DFT results

crystal; system; method; theoretical lowest direct band-gap energy E_dir [eV]; lab value
hexagonal BN; +3% uniaxial deformation along [11-20], cell otherwise fixed; rev-vdW-DF2; 3.380; BN (hexagonal (layered), P63/mmc): smallest direct gap = 6.42 eV (film, 300 K, photocurrent excitation spectroscopy)